Benchmark for K2TeBr6 (P21/c)

Band gap. Measurements give 2.17 eV (optical gap, optical). Calculations give 2.38 eV with GGA-PBE.

Volume. In the lab it is 33.61 Å³/atom (diffraction). Calculations give 37.55 Å³/atom with GGA-PBE.